crystal	symmetry	system	measured	functional	result
A-type Sc2O3	-	N dopant on an O site (6-fold site), 16.7% N substitution	undoped Sc2O3 (Ia-3): band gap 6.0 eV (approximate)	DFT-PBEsol	calculated max. energy gap near E_F 2.705 eV; calculated E_gap (HOMO-LUMO) 0.000 eV
Cu2GeSe3	Cc, monoclinic	(010) face, film thickness 17.9 Å	-	DFT-PBE	valence band maximum below the vacuum level 4.8 eV
α-quartz SiO2	P3221	(0001) surface, 5.5 Å film	bulk SiO2 (quartz, P3121): band gap 9.0 eV (approximate)	HSE06@PBE	calculated band gap E_g 5.4 eV
wurtzite InAs	-	neutral Ar interstitial, supercell size: 36 atoms, chemical potential limit: As-rich	-	DFT (r2SCAN)	formation energy E_f 2.4 eV
TiHfCN	R3m, rhombohedral	-	-	PET-OMAD-S (machine-learned potential)	atomic volume 11 Å^3/atom
BaSrTi2O6	Imm2, orthorhombic	-	BaSrTi2O6 (alloy, Pm-3m): band gap 3.46 eV (film, optical absorption edge)	r²SCANh	calculated band gap E_g 3.2 eV
HfTiS4	Cmmm, orthorhombic	-	-	PET-MAD-S 1.6 (machine-learned potential)	atomic volume 21 Å^3/atom
NiAs-type NiTe	P63/mmc, hexagonal	Ga dopant on a Ni site, biaxial ε_∥ = +0.5% on (0001), doping level 1/16	-	DFT (r2SCAN)	substitution energy 0.8 eV
CuAl5O8	Pmna	-	-	HSEsol	calculated band gap E_g 2.3 eV
Hf4ZrN5	Immm, orthorhombic	-	-	DFT-PBE	lattice parameter a 3.217 angstrom; cell length b 4.553 angstrom; length of lattice vector c 16.13 angstrom; ρ 12.31 g cm⁻³; mean NN distance 2.262 angstrom; closest atom–atom distance 2.246 angstrom
Mn2Fe3Pt3Ni4	Pm, monoclinic	-	-	DFT (r2SCAN)	mean density of states in a window of roughly ±0.4 eV centred on E_F 0.718 states/eV per atom; spin polarisation in the vicinity of the Fermi level -45.38 %; largest atomic spin magnetic moment 3.703 μ_B
CdZnAl4O8	F-43m, cubic	neutral vacant Al site, cell size N_atoms = 28	-	DFT (r2SCAN)	avg. 1NN radial relaxation around the defect (+ outward, − inward) 0.220 angstrom; maximum change in position of a host atom 0.293 angstrom
CdGeI4	Pm, monoclinic	two-dimensional structure, number of layers: 1	-	HSE06@PBE	valence band maximum below the vacuum level 6.3 eV
Mg2Bi	Amm2, orthorhombic	(010) face, film thickness 3.5 Å	-	DFT-PBEsol	mean NN distance 2.924 angstrom; distance between the top and bottom atomic planes of the slab 3.963 angstrom; closest atom–atom distance 2.873 angstrom
HfB2	P-3m1, trigonal	neutral N interstitial, supercell size: 54 atoms, chemical potential limit: B-rich	-	DFT (r2SCAN)	formation energy E_f 4.0 eV
YAuSn	P63mc, hexagonal	neutral vacant Sn site, cell size N_atoms = 36	-	WC	mean density of states in a window of roughly ±0.4 eV centred on E_F 0.330 states/eV per atom